DFT results

Compound & Space group & Case & Functional & Calculated band gap [eV] & experiment \\
\hline
ScSbI6 & - & sheet & GGA-PBE & 2.2 & - \\
Sc$_{4}$In$_{3}$N$_{7}$ & C2/m & -2% uniaxial strain along [010] & GGA-PBE & 1.4 & - \\
BiSe (bismuth monoselenide) & P6$_{3}$mc & - & HSE06 & 0.0 & - \\
Mg$_{2}$SnSiN$_{4}$ & I-4 & - & PBE0 & 4.1 & - \\
MnFePb$_{4}$ & I422 & - & GGA-PBE & 0.0 & - \\
SnO (tin monoxide) & - & atomically thin sheet & HSE06 & 2.9 & - \\
LaYAl$_{2}$O$_{6}$ & R32 & - & vdW-DF-cx & 4.6 & - \\
Sr2ZrTiO6 & I4/m & - & r²SCAN & 3.1 & - \\
Ba$_{2}$ZrTiO$_{6}$ & P4/mmm & at 12 GPa & PBEsol+D3(BJ) & 2.5 & Ba2ZrTiO6 (alloy, Pm-3m) at ambient pressure: band gap = 3.3 eV (diffuse reflectance) \\
Ti$_{3}$Hf & P6$_{3}$/mmc & on the lattice of Ti3Al & revPBE & 0.0 & - \\
CdMnTe2 & Cm & - & r²SCAN & 1.7 & CdMnTe2 (alloy, F-43m): band gap = 2.2 eV (293 K, optical absorption edge) \\
Zn6S2Se3Te & Cm & -3.6% uniaxial strain along [010] & PBE+D3(BJ) & 0.9 & - \\
AlInGa6Sb8 & F-43m & at 1 GPa & GGA-PBE & 0.0 & - \\
KMgLaWO$_{6}$ & F-43m & - & PBE0@PBE & 5.4 & - \\
Ag$_{3}$SBr (silver sulfide bromide) & R3 & - & HSE06@PBE & 1.5 & Ag3SBr (cubic anti-perovskite, Pm-3m): band gap = 0.97 eV (film, photothermal deflection spectroscopy) \\
BaN$_{2}$ (barium pernitride) & C2/c & - & r²SCAN & 0.0 & - \\